First-principles data

RuPdNi2Ge2 (P4mm) was studied in LDA, where its E_f equals -0.34 eV atom⁻¹.
As2CdZn2 (R-3m, #166) was studied in r²SCAN+rVV10, where its density ρ equals 6.115 g/cm³, its ⟨dNN⟩ equals 2.519 Å, its a equals 4.045 Å, its lattice constant c equals 22.59 Å and its average distance from the Zn site to its 3 nearest neighbors equals 2.407 Å.
Within SevenNet-l3i5 (machine-learned potential), Mo3Nb5 (P4/mmm, #123) (-2% biaxial strain in the (100) plane) is found to have an atomic volume of 17.2 Å3/atom.
Within HSE06, Al6As5Sb (P-4m2, #115) is found to have a theoretical bandgap energy of 1.73 eV.
AgCuInSc (F-43m, #216) was studied in r²SCAN, where its E_f equals -0.32 eV atom⁻¹.
CaSiZn (Imma, #74) (on the lattice of CaAlSi) was studied in PBEsol, where its electron-phonon coupling constant λ equals 0.512 and its electron mean free path at 300 K equals 7.196 nm.
CGe13 (I-4m2) was studied in PBEsol, where its bulk modulus B0 equals 74 GPa.
Ag2CaS2Se2Si (C2, #5) was studied in PBEsol, where its isotropic aggregate VS equals 1.528 km s⁻¹ and its elastic Debye temperature θD equals 183.7 K.
HfN2Zn2Zr3 (Cm, #8) was studied in PET-OMat-S (machine-learned potential), where its isotropic aggregate VS equals 3.064 km s⁻¹ and its elastic Debye temperature θD equals 400.8 K.
AlAuSr2 (Amm2, #38) was studied in WC, where its theoretical bandgap energy equals 0.00 eV.
Within r²SCAN+rVV10, AlI4Y (C2/m, #12) is found to have an a of 15.51 Å, a unit-cell parameter b of 4.397 Å, a lattice constant c of 8.087 Å, a density ρ of 4.309 g/cm³, a ⟨dNN⟩ of 3.042 Å and an average distance from Al to its 6 nearest neighbors of 3.228 Å.
Within HISS, BaAuSi2P3 (P21/m) is found to have a theoretical bandgap energy of 1.67 eV.
Within PBEsol, AuH2Li (R-3m, #166) (-2% uniaxial strain along [11-20]) is found to have an atomic volume of 9.9 Å3/atom.
Within r²SCAN, CHf2Rh6 (Fm-3m, #225) is found to have an E_f of -0.77 eV atom⁻¹.
RuAg3 (P-6m2) was studied in BEEF-vdW (remark: doubtful), where its E_f equals 0.31 eV atom⁻¹.
InGaY4N6 (Cm) was studied in r²SCAN, where its electron effective mass m* equals 0.27 mₑ.
L12 Fe3Ga (Pm-3m, #221) (+4.5% shear strain between [001] and [110]) was studied in PBEsol, where its DOS near EF (about ±0.2 eV) equals 0.564 states/eV per atom, its Fermi-surface average of vF equals 2.593 10⁵ m/s, its DOS spin polarization near EF equals -0.93 %, its highest spin magnetic moment among all atomic sites equals 2.339 μB, its E(ε) − E(0) equals 9.996 meV per atom and its shear component of the stress tensor equals 6.103 GPa. In the lab, unstrained Fe3Ga (Fm-3m) shows an ordered moment of 2.5 μB (for Fe).
Within N12, Cs2SeS2 (Cmc21) (remark: doubtful) is found to have an ε∞ (isotropic average) of 3.985 and a static refractive index n(0) averaged over directions of 1.996.
Within LDA, YZr3 (P-6m2, #187) is found to have an E_f of 0.05 eV atom⁻¹.
Within r²SCAN, IrLiPbZr (F-43m, #216) is found to have a density ρ of 11.78 g/cm³, a ⟨dNN⟩ of 2.835 Å, an a of 6.546 Å and an average distance from the Pb site to its 8 nearest neighbors of 2.835 Å.
CdMg5Te6 (P31m, #157) was studied in PBEsol (remark: without LO-TO splitting), where its highest optical phonon frequency at Γ equals 258 1/cm.
Within HSE06+BSE, trilithium tantalate (C2/m, #12) (-2% biaxial strain in the (001) plane) is found to have a binding energy Eb of the lowest-energy direct exciton of 0.982 eV and an index of refraction n at a wavelength of 589 nm accounting for electron-hole attraction of 2.084.
Within PBEsol, PbSe3Te2Zn4 (Cm, #8) is found to have an E_f of -0.45 eV atom⁻¹.
Within revTPSS, Al3CaSr2 (P4/mmm, #123) is found to have an E_f of -0.10 eV atom⁻¹.
Within PBEsol+D3, AlGaS4Sr (P4/nbm, #125) is found to have an E_f of -1.51 eV atom⁻¹.
Within r²SCAN+rVV10, Hf6Ir2Mn3Ni (Immm, #71) is found to have a net magnetization of 0.12 μB/atom.
TaTiRu3Co3 (P4mm) was studied in r²SCAN, where its atomic volume equals 12.9 Å3/atom.
Se2Te (P41212, #92) was studied in PBEsol (remark: doubtful), where its ε∞ (isotropic average) equals 25.07 and its static refractive index n(0) averaged over directions equals 5.007.
Within r²SCAN, Ag4LaZn (Cmmm, #65) (remark: without LO-TO splitting) is found to have a highest optical phonon frequency at Γ of 184 1/cm.
Within PET-OMAD-S (machine-learned potential), Cd4HgS2Se3 (R3m, #160) is found to have an E_f of -0.51 eV atom⁻¹.
Cd2MgPbSSe3 (Pm, #6) was studied in PET-OMAD-S (machine-learned potential) (remark: without LO-TO splitting), where its highest optical phonon frequency at Γ equals 353 1/cm.
FeHgZr2 (P4/mmm, #123) was studied in PET-OMat-S (machine-learned potential), where its atomic volume equals 19.1 Å3/atom.